Calculated properties

Calculations on BaCr2O5 [No. 59] (uniaxial ε_[001] = +4.5%, ε_⊥ = 0) with PBEsol yield a computed min. direct gap of 0.248 eV.
With r2SCAN, we obtain for Y2ScGaO6 [R-3] an average volume per atom of 11.9 Å³/atom.
Calculations on AlTe [C2/m] (on the lattice of GaTe) with HSE06@PBE yield a computed min. direct gap of 2.157 eV.
With r2SCAN, we obtain for ordered Ta0.5Nb0.5Co2 [No. 216] a computed VBM–CBM gap of 0.00 eV.
Calculations on C8H26Al2N4 [No. 2] (under 3 GPa) with revM06 yield a computed min. direct gap of 7.107 eV.
Experimentally, unstrained CsYHgSe3 (Cmcm) has a volume of 30.65 Å³/atom (153 K, diffraction). With HSE06, we obtain for CsYHgSe3 [No. 63] ([010] axis strained uniaxially by -0.75%) an average volume per atom of 32.0 Å³/atom.
With LDA, we obtain for H2Hg2O3 [No. 164] (same cell size and shape as H2Cd2O3) a near-Fermi-level density of states (DOS, window half-width ≈ 0.2 eV) of 0.270 states/eV per atom.
With PET-OMat-S (machine-learned potential), we obtain for La4Au3Pb [No. 25] (remark: without LO-TO splitting) a highest Γ-point phonon frequency of 127 cm⁻¹.
Calculations on ZrTa2Fe3 [No. 123] ((001) plane strained biaxially by +2.4%) with AM05 yield a near-Fermi-level density of states (DOS, window half-width ≈ 0.2 eV) of 0.819 states/eV per atom, a spin polarisation in the vicinity of the Fermi level of 62.74 %, a max. atomic spin moment m_s of 0.862 μ_B, a strain energy of 14.48 meV atom⁻¹ and an average in-plane stress (σ_xx + σ_yy)/2 (tensile > 0) of 6.780 GPa.
Calculations on Pt3Ni3Cd2 [No. 47] with PBEsol yield a longitudinal sound velocity v_l (polycrystalline) of 4.416 km/s, a transverse sound velocity v_t of the polycrystalline aggregate of 2.118 km/s and an elastic Debye temperature θ_D of 292.8 K.
Calculations on FeCoIn [No. 156] with PBEsol yield a cell length a of 4.208 Å, a unit-cell parameter c of 5.291 Å, a D_calc of 9.399 g/cc and a mean distance to the closest neighbouring atom of 2.545 Å.
With PET-MAD-S 1.6 (machine-learned potential), we obtain for Ba2GaSbO6 [Fm-3m] an average volume per atom of 13.1 Å³/atom.
With r2SCAN+D4, we obtain for C38H52N2O2 [No. 2] an average electron effective mass of 2.05 m_e.
Calculations on ZnSnCl6 [No. 148] ((0001) plane strained biaxially by +3%) with PET-OMat-S (machine-learned potential) yield a strain energy of 4.489 meV atom⁻¹ and an average in-plane stress (σ_xx + σ_yy)/2 (tensile > 0) of 0.915 GPa.
Calculations on ordered Al0.5Ga0.5Te [No. 129] with HSE06 yield an average volume per atom of 24.8 Å³/atom.
Calculations on Mn2FePtNi8 [Cm] with HSE06 yield a near-Fermi-level density of states (DOS, window half-width ≈ 0.4 eV) of 0.195 states/eV per atom, a spin polarisation in the vicinity of the Fermi level of 8.80 % and a max. atomic spin moment m_s of 3.916 μ_B.
With r2SCAN, we obtain for RbH3Cu2S2O10 [C2/m] (remark: not the ground state) a max. atomic spin moment m_s of 0.706 μ_B.
With PET-OMat-S (machine-learned potential), we obtain for Hf2Mn3Ni [No. 166] a c44 of 75.76 GPa, a polycrystalline Poisson's ratio ν (Hill average) of 0.343, a longitudinal sound velocity v_l (polycrystalline) of 4.887 km/s, a transverse sound velocity v_t of the polycrystalline aggregate of 2.388 km/s and an elastic Debye temperature θ_D of 332.8 K.
With vdW-DF2, we obtain for TaCo4Al5 [No. 123] ((001) plane strained biaxially by -0.5%) a near-Fermi-level density of states (DOS, window half-width ≈ 0.2 eV) of 0.541 states/eV per atom, a strain energy of 0.546 meV atom⁻¹ and an average in-plane stress (σ_xx + σ_yy)/2 (tensile > 0) of -1.327 GPa.
Calculations on NbMn2Fe [No. 123] with SevenNet-0 (machine-learned potential) yield a K_0 of 209 GPa.
With r2SCAN, we obtain for TaRu4NiAl2 [No. 166] an enthalpy of formation of -0.53 eV per atom.
Calculations on ordered In0.6Al0.2Ga0.2P0.2As0.8 [No. 5] ((100) plane strained biaxially by -4.5%) with PBE0-1/3 yield a computed VBM–CBM gap of 2.23 eV.
Calculations on Ca2Pt2Al [No. 71] ([001] axis strained uniaxially by +1.5%) with r2SCAN yield an average volume per atom of 21.5 Å³/atom.
With HSE06, we obtain for BaP2HfO6 [R-3m] (on the lattice of BaB2HfO6) (remark: doubtful: a control may not isolate what it is meant to, or may not be quite as described) a computed VBM–CBM gap of 4.60 eV.